First-principles data

compound  symmetry  case  method  remark  calculated bandgap [eV]  observed
Sr2AgAuO4  C2/m  -  TPSSh  -  1.48  -
Mg2GeO4  Imma  -  r2SCAN+D3(BJ)  -  3.85  Mg2GeO4 (spinel, Fd-3m): optical gap 5.1 eV (film, spectroscopic ellipsometry)
LaCoAl5  P4/mmm  at 3 GPa  N12-SX  -  0.00  -
LiI  P-3m1  -  RS-DDH  -  6.45  LiI (Fm-3m): optical gap 5.94 eV (lowest exciton peak)
CdAlInGeSbAs3  P1  -  OFR2  -  0.30  -
GeSb4STe6  P-3m1  -  TPSSh  -  0.45  -
W2Co6AlCu3  I4mm  -  HSE06  doubtful: the cell isn't fully relaxed  0.00  -
Zn2VN3  Cmc21  -  HSE06  -  2.35  Zn2VN3 (alloy, P63mc): band gap 2.15 eV (film, optical transmittance edge)
Pd3LiAg2O6  P2/m  -  PBEsol  -  0.00  -
S  P4_2/mnm  -  HSE06+D3(BJ)  -  0.00  S (Fddd): band gap 2.6 eV (300 K)
HfO2  Pmn2_1  strained +3.38% in shear between [100] and [010]  HISS+SOC  -  6.27  unstrained HfO2 (amorphous): band gap 5.7 eV (electron energy loss spectroscopy)
TiP-type MoC  -  at 4 GPa  LDA  -  0.00  MoC (phase not stated) at ambient pressure: band gap 0 eV (a metal, no gap)
AuSeO3  P-1  -  LDA+U  -  0.43  -
MgYLu2O  P4/mmm  keeping the MgYSc2O lattice  HSEsol  -  0.00  -
HgZnSTe  I2_12_12_1  [001] axis strained uniaxially by +0.75%  HSE06  -  1.17  -
InGaO3  Cmc2_1  [100] axis strained uniaxially by +1.5%  RS-DDH  -  3.92  unstrained InGaO3 (β-Ga2O3 type, C2/m): band gap 3.3 eV (approximate)